DFT results

Crystal	Symmetry	Theory	Atomic volume [A^3/atom]	measured
C3H9Al3NO14P3	No. 9	r²SCAN+rVV10	10	volume = 10.52 Å³/atom (diffraction)
Pb2CdHgCa4	No. 166	DFT (r2SCAN)	29	-
Ga5Ag	No. 123	DFT (r2SCAN)	17	-
In5Rh3La2	No. 36	DFT (r2SCAN)	22	-
CuGdOTe	No. 129	DFT (r2SCAN)	19	-
Heusler SnMnRh2	-	DFT (r2SCAN)	15	volume = 15.20 Å³/atom (diffraction)
PdTa3	No. 65	DFT (r2SCAN)	17	-
Zn4Fe3	No. 176	DFT (r2SCAN)	13	-